First-principles data

compound & space group & system & functional & remark & result & experimental value \\
\hline
monoclinic Ta$_{4}$NbTiC$_{6}$ & C2/m, #12 & - & optB88-vdW & - & density of electronic states g(E) within roughly 0.4 eV on either side of the Fermi level 0.320 states/eV per atom & - \\
orthorhombic ordered WSi$_{0.75}$Ge$_{1.25}$ & Imm2, #44 & - & HSE06 & - & density of electronic states g(E) within roughly 0.4 eV on either side of the Fermi level 0.108 states/eV per atom & - \\
FePt2Mn & C2/m & - & PBEsol & - & density of electronic states g(E) within roughly 0.4 eV on either side of the Fermi level 1.007 states/eV per atom; spin polarisation of the electronic states near the Fermi level -10.93 %; Γ-point frequency of the computational cell's topmost phonon branch 253.5 cm-1; maximum local spin moment 3.347 Bohr magnetons & - \\
HfPt6Si4 & P-6m2 & - & optB88-vdW & - & density of electronic states g(E) within roughly 0.4 eV on either side of the Fermi level 0.315 states/eV per atom & - \\
trigonal TiZr$_{5}$O$_{3}$ & P31m, #157 & - & r2SCAN & - & density of electronic states g(E) within roughly 0.4 eV on either side of the Fermi level 0.334 states/eV per atom; Γ-point frequency of the computational cell's topmost phonon branch 426.7 cm-1; Ti$_{2}$O–Zr$_{2}$O mixing energy (P-3m1 endmembers as reference) 37.16 meV per atom & - \\
LaCo4Al & Cmmm & - & PBEsol & - & density of electronic states g(E) within roughly 0.4 eV on either side of the Fermi level 1.289 states/eV per atom; spin polarisation of the electronic states near the Fermi level -56.55 %; maximum local spin moment 1.107 Bohr magnetons & - \\
monoclinic PbSi$_{3}$ & C2/m, #12 & - & SG4 & - & density of electronic states g(E) within roughly 0.4 eV on either side of the Fermi level 0.159 states/eV per atom & - \\
β-tin germanium & - & - & vdW-DF3-opt2 & - & density of electronic states g(E) within roughly 0.4 eV on either side of the Fermi level 0.433 states/eV per atom & - \\
monoclinic RuNiPd$_{8}$V$_{2}$ & C2/m, #12 & +2.4% axial strain in the [010] direction & HSE06 & - & density of electronic states g(E) within roughly 0.4 eV on either side of the Fermi level 0.696 states/eV per atom; strain energy per atom 3.505 meV per atom; uniaxial stress (tension positive) 3.079 GPa & - \\
tetragonal diplatinum silicide & - & - & HISS & - & density of electronic states g(E) within roughly 0.4 eV on either side of the Fermi level 0.194 states/eV per atom & - \\
orthorhombic CuLiTi$_{4}$ & Cmmm, #65 & - & optB86b-vdW & - & density of electronic states g(E) within roughly 0.4 eV on either side of the Fermi level 0.887 states/eV per atom & - \\
ScNiGe & Pnma & on the lattice of TiNiGe & r2SCAN & - & density of electronic states g(E) within roughly 0.4 eV on either side of the Fermi level 0.416 states/eV per atom & - \\
triclinic Zr$_{4}$S$_{2}$Te$_{5}$Se & P1, #1 & - & rVV10 & doubtful: it relaxed to a cell whose proportions differ from the given one's by over 8% & density of electronic states g(E) within roughly 0.4 eV on either side of the Fermi level 0.243 states/eV per atom; Zr$_{2}$SSe$_{3}$–Zr$_{2}$STe$_{3}$ mixing energy (Cm endmembers as reference) 0.457 meV per atom & - \\
tetragonal CrLiBr$_{4}$ & I-4, #82 & - & r2SCAN & doubtful: the run may have ended in a false, metastable or unconverged electronic or spin state & density of electronic states g(E) within roughly 0.4 eV on either side of the Fermi level 0.452 states/eV per atom; Γ-point frequency of the computational cell's topmost phonon branch 410.9 cm-1 & - \\
tetragonal RuTi & P4/mmm, #123 & - & LDA & - & density of electronic states g(E) within roughly 0.4 eV on either side of the Fermi level 0.303 states/eV per atom & - \\
cubic BiCo$_{4}$In$_{4}$Sb$_{3}$ & P-43m, #215 & under uniaxial strain of +2% in the [110] direction, other dimensions fixed & rVV10 & - & density of electronic states g(E) within roughly 0.4 eV on either side of the Fermi level 0.788 states/eV per atom & - \\
trigonal ordered Ba$_{0.25}$Ca$_{0.75}$Al$_{2}$ & P3m1, #156 & - & PBEsol & - & density of electronic states g(E) within roughly 0.4 eV on either side of the Fermi level 0.479 states/eV per atom; G$_{Hill}$ 38.49 GPa; VRH Young's modulus 93.34 GPa; elastic stiffness constant C$_{11}$ 113.0 GPa; elastic stiffness constant C$_{12}$ 27.47 GPa; elastic stiffness constant C$_{13}$ 28.22 GPa & - \\
tetragonal Cu$_{4}$MgP$_{2}$ & P4$_{2}$/mnm, #136 & - & TASK & - & density of electronic states g(E) within roughly 0.4 eV on either side of the Fermi level 0.120 states/eV per atom & - \\
orthorhombic RhLaC$_{2}$ & Amm2, #38 & - & r2SCAN & - & density of electronic states g(E) within roughly 0.4 eV on either side of the Fermi level 0.179 states/eV per atom; Γ-point frequency of the computational cell's topmost phonon branch 1437 cm-1 & - \\
monoclinic Zn$_{2}$Au$_{2}$MgBa & C2/m, #12 & - & SOGGA & - & density of electronic states g(E) within roughly 0.4 eV on either side of the Fermi level 0.446 states/eV per atom & - \\
MgTiAg4 & Cmmm & - & GAM & - & density of electronic states g(E) within roughly 0.4 eV on either side of the Fermi level 0.660 states/eV per atom & - \\
spinel V$_{2}$MgO$_{4}$ & - & +3% biaxial strain parallel to (001) & r2SCAN & not the ground state & density of electronic states g(E) within roughly 0.4 eV on either side of the Fermi level 0.376 states/eV per atom; spin polarisation of the electronic states near the Fermi level 99.57 %; maximum local spin moment 1.644 Bohr magnetons; strain energy per atom 1.211 meV per atom; average in-plane stress (tensile positive) 1.798 GPa & V2MgO4 (Fd-3m): ordered moment = 0.47 μB (for V, the component along c, at a low temperature, by neutron diffraction, on a single crystal) \\
monoclinic AgPdNi$_{3}$ & C2/c, #15 & - & r2SCAN & - & density of electronic states g(E) within roughly 0.4 eV on either side of the Fermi level 0.905 states/eV per atom; spin polarisation of the electronic states near the Fermi level -67.81 %; Γ-point frequency of the computational cell's topmost phonon branch 263.0 cm-1; maximum local spin moment 0.840 Bohr magnetons; Pd$_{4}$Ag–Ni$_{4}$Ag mixing energy (Immm endmembers as reference) 36.83 meV per atom & - \\
rhombohedral Ti$_{6}$CN$_{5}$ & R32, #155 & - & AM05 & - & density of electronic states g(E) within roughly 0.4 eV on either side of the Fermi level 0.761 states/eV per atom; spin polarisation of the electronic states near the Fermi level 10.06 %; maximum local spin moment 0.178 Bohr magnetons & - \\